antifluorite dipotassium oxide (Fm-3m, cubic); r²SCAN; volume: 21.4 Å³/atom; vs lab value: volume = 22.22 Å³/atom (diffraction)
antifluorite Mg2Ge (Fm-3m); SCAN; isotropic shear modulus: 50.2 GPa; isotropic Young's modulus: 116 GPa; isotropic Poisson's ratio: 0.160; elastic constant C11: 125 GPa; elastic constant C12: 22.8 GPa; elastic constant C13: 22.8 GPa; vs lab value: shear modulus = 46.9 GPa (single crystal, isotropic average of measured single-crystal elastic constants), C11 = 117.9 GPa, C12 = 23 GPa (sound velocities)
Ga$_2$GeS$_6$Sn (Fdd2, orthorhombic); r2SCAN+D3; volume: 23.7 Å³/atom; vs lab value: volume = 23.79 Å³/atom (298 K, diffraction)
C14 HfMn$_2$; GGA-PBEsol; lattice constant a: 4.833 Å; lattice constant c: 8.030 Å; vs lab value: a = 4.995, c = 8.213 Å (diffraction)
rock salt lithium iodide; HSEsol (remark: of the electrons alone, at long wavelengths); refractive index: 2.00; birefringence: 0.000; vs lab value: refractive index = 1.955 (NaCl type, at 589 nm, 291 K)
diyttrium carbide electride; HSE06+D3; calculated band gap: 0.00 eV; vs lab value: band gap = 0 eV (metallic, no gap)
β-magnesium molybdate (C2/m, monoclinic); revTPSS; formation energy: -2.25 eV/atom; vs lab value: formation enthalpy = -335.5 kcal/mol (298 K)
Cs$_5$P$_5$Se$_{12}$ (P-4, tetragonal); revPBE; volume: 40.2 Å³/atom; vs lab value: volume = 33.46 Å³/atom (292 K, diffraction)